DFT results

When Au1 Rb1 (No. 221) (-1.5% biaxial strain in the (001) plane) is calculated with DFT-r2SCAN, the volume per atom is 33.9 Å^3/atom. As measured, unstrained Au1 Rb1 (Pm-3m) has a volume of 34.41 Å³/atom (293 K, diffraction).
When Cu (at 5 GPa) is calculated with MEAM (force field), the volume per atom is 11.4 Å^3/atom. Experiment gives Cu (Fm-3m) at ambient pressure a volume of 11.49 Å³/atom (180 K, diffraction).
When Au4 P4 Pb1 Sn1 (No. 38) (at 4 GPa) is calculated with DFT-PBE, the volume per atom is 20.4 Å^3/atom.
When Ga1 N1 (No. 194) is calculated with DFT-PBE, the volume per atom is 10.0 Å^3/atom. In the lab, Ga1 N1 (P63mc) shows a volume of 11.52 Å³/atom (diffraction).
When Al1 N4 Sc2 Y1 (No. 119) is calculated with DFT-r2SCAN, the volume per atom is 11.7 Å^3/atom.
When Hg2STe (P3m1) is calculated with DFT-PBE, the volume per atom is 32.2 Å^3/atom.
We ran DFT-PBEsol on Hg1 Pb1 S1 Se1 (No. 25) (at 4.5 GPa) and found that its volume per atom is 22.9 Å^3/atom.
When O5 Sn1 W1 (No. 6) is calculated with DFT-PBE, the volume per atom is 14.0 Å^3/atom.
When Co1 Mn2 Ni1 (No. 10) (-2.4% biaxial strain in the (001) plane) is calculated with DFT-PBEsol, the volume per atom is 9.8 Å^3/atom.
When N1 O1 Zr2 (No. 166) (at 7.5 GPa) is calculated with MACE-MPA-0 (machine-learned potential), the volume per atom is 12.3 Å^3/atom.
When PbSiGe2 (Pmm2) is calculated with PET-MAD-S 1.6 (machine-learned potential), the volume per atom is 26.6 Å^3/atom.
We ran PBE+D3(BJ) on Hf1 Pt2 Se6 (No. 164) (-0.5% uniaxial strain along [1-100]) and found that its volume per atom is 21.5 Å^3/atom.
When As1 Ba1 Ca2 P1 (No. 99) (+1.6% biaxial strain in the (100) plane) is calculated with SevenNet-l3i5 (machine-learned potential), the volume per atom is 37.9 Å^3/atom.
We ran vdW-DF-C09 on MoNb7N8 (Pmmm) and found that its volume per atom is 10.6 Å^3/atom.
We ran MACE-MPA-0 (machine-learned potential) on Al2 As1 Ga1 Sb2 (No. 44) (at 1.5 GPa) and found that its volume per atom is 27.0 Å^3/atom.
When half-Heusler TiCoAs (at 10 GPa) is calculated with DFT-PBE, the volume per atom is 13.9 Å^3/atom.
We ran Stillinger-Weber (force field) on Se1 Te4 Zn5 (No. 44) (+1.5% biaxial strain in the (001) plane) and found that its volume per atom is 27.6 Å^3/atom.
When Co3Pd (P-3m1) is calculated with PET-OMat-S (machine-learned potential), the volume per atom is 12.2 Å^3/atom.
When Mo1 Se2 Te2 W1 (No. 156) (at 1.5 GPa) is calculated with PBE+D3(BJ), the volume per atom is 21.3 Å^3/atom.
We ran DFT (LDA) on Ge1 Ni4 Si3 (No. 6) (+0.75% uniaxial strain along [001]) and found that its volume per atom is 11.9 Å^3/atom.
When CrScF5 (Immm) is calculated with MACE-MPA-0 (machine-learned potential), the volume per atom is 15.3 Å^3/atom.
When C2 Ge2 Pb1 Si3 (No. 156) is calculated with MACE-MPA-0 (machine-learned potential), the volume per atom is 16.7 Å^3/atom.
We ran DFT-PBEsol on TiNbSi4 (F222) (+0.75% uniaxial strain along [001]) and found that its volume per atom is 14.2 Å^3/atom.
We ran SevenNet-l3i5 (machine-learned potential) on Ag2 Pd1 Sn1 (No. 225) and found that its volume per atom is 18.3 Å^3/atom.